Simulation summary

Crystal, Symmetry, Case, lab value, Functional, Remark, top zone-centre optical mode [cm-1]
Sn3Se2Te, #164, biaxially strained by +1.5% in the (0001) plane, -, SevenNet-0 (machine-learned potential), without LO-TO splitting, 159
osbornite (TiN), -, +2% axial strain in the [001] direction, -, DFT (PBE), without LO-TO splitting, 514
Y2ScBN4, #139, -, -, DFT (PBE), without LO-TO splitting, 788
TaNb3N4, #25, biaxially strained by +4.5% in the (001) plane, -, DFT (PBEsol), without LO-TO splitting, 570
SiGe, #8, under an applied pressure of 1 GPa, "Si0.5Ge0.5 (diamond-type random alloy, Fd-3m): highest zone-centre phonon 490 cm⁻¹ (film, 300 K, Raman scattering)", Tersoff (force field), without LO-TO splitting, 519
Si3Ge, P-4m2, -, "Si0.75Ge0.25 (diamond-type random alloy, Fd-3m): highest zone-centre phonon 502 cm⁻¹ (film, 300 K, Raman scattering)", DFT (PBE), without LO-TO splitting, 478
LaCeRu2Sn2, #187, -, -, PET-OMat-S (machine-learned potential), without LO-TO splitting, 195
Na3As, #194, -, -, r2SCAN meta-GGA, without LO-TO splitting, 217
ZrSe2, #225, -, -, DFT (PBE), without LO-TO splitting, 150
Sc3AlN4, I4/mmm, +1% biaxial strain in the (001) plane, -, r2SCAN meta-GGA, without LO-TO splitting, 629
tetradymite-type Sb2SeTe2, -, -, "highest zone-centre phonon 168 cm⁻¹ (rhombohedral tetradymite-type, 300 K, polarised micro-Raman)", PET-OMat-S+D3(BJ) (machine-learned potential), without LO-TO splitting, 180
anti-Ruddlesden-Popper Sr4Sb2O, I4/mmm, on the lattice of Sr4Bi2O, -, SevenNet-l3i5 (machine-learned potential), without LO-TO splitting, 272